Simulation summary

* C$_6$H$_6$O$_4$ (P2$_1$), at a pressure of 4 GPa: r²SCAN+D3(BJ) volume per atom 7.7 Å^3/atom; vs observed: C6H6O4 (P21) at ambient pressure: volume 9.73 Å³/atom (173 K, diffraction)
* Pd$_{12}$AuSn$_3$ (P4/mmm), under uniaxial strain of +1% in the [001] direction: PBEsol density of states within about 0.4 eV of the Fermi energy 0.736 states/eV per atom, total energy per atom referenced to zero strain 0.399 meV/atom, axial stress under uniaxial loading (tensile positive) 0.941 GPa
* NaScTe$_2$ (R-3m): PBEsol volume per atom 28.0 Å^3/atom
* NbHf$_2$Se$_2$Te$_4$ (P3m1): PBEsol density of states within about 0.2 eV of the Fermi energy 0.621 states/eV per atom
* VReS4 (Cm), at 4 GPa: HSE06+D3(BJ) calculated bandgap 0.00 eV
* Pt$_3$Al (Pm-3m), biaxially strained by +1.6% in the (110) plane, cell otherwise fixed: PBEsol density of states within about 0.2 eV of the Fermi energy 0.692 states/eV per atom, ⟨v$_F$⟩ 3.770 10⁵ m/s, total energy per atom referenced to zero strain 12.98 meV/atom, ⟨σ$_∥$⟩ (tension positive) 8.507 GPa
* ordered In$_{0.2}$Ga$_{0.8}$As$_{0.6}$Sb$_{0.4}$ (Imm2): MACE-MPA-0 (machine-learned potential) lowest Γ-point phonon frequency excluding acoustic modes (imaginary reported as negative) 43.76 cm^-1
* Ni$_7$CuIn$_4$ (P-6m2): r²SCAN+rVV10 (remark: doubtful: it includes the strain energy of another functional's geometry) enthalpy of formation -0.02 eV per atom
* ordered LiIn$_{0.5}$Ga$_{0.5}$SeTe (C2): TASK (remark: doubtful) electron effective mass m* 0.40 m_0
* IrGe (P21/c): r²SCAN D$_{calc}$ 14.54 g/cc, average nearest-neighbor distance 2.452 Å, unit-cell edge length a 4.821 Å, b lattice parameter 4.638 Å, unit-cell edge length c 5.927 Å, conventional unit cell angle β 114.0 °
* Rb$_2$TaBr$_2$I$_4$ (I4/mmm): r²SCAN (remark: doubtful: a missing or small moment may come from starting with too little spin, or none) density of states within about 0.2 eV of the Fermi energy 0.762 states/eV per atom
* ordered YSc$_{0.5}$Ga$_{0.5}$N$_2$ (Fmmm): PBEsol hole effective mass m$_h$* harmonically averaged over directions 0.334 m_0, energy per atom referenced to the Pmm2 atomic arrangement 5.692 meV/atom
* Cs$_2$GeBr$_4$ (I4/mmm): PET-MAD-S 1.6 (machine-learned potential) volume per atom 39.1 Å^3/atom
* CuNCO (Pm): rev-vdW-DF2 electron effective mass m* 0.70 m_0
* rock-salt SrO (Fm-3m), +1% biaxial strain in the (110) plane: SCAN total energy per atom referenced to zero strain 1.876 meV/atom, ⟨σ$_∥$⟩ (tension positive) 1.909 GPa
* Y$_3$AgPd$_2$Si$_2$Ge (Amm2): LAK density of states within about 0.2 eV of the Fermi energy 0.512 states/eV per atom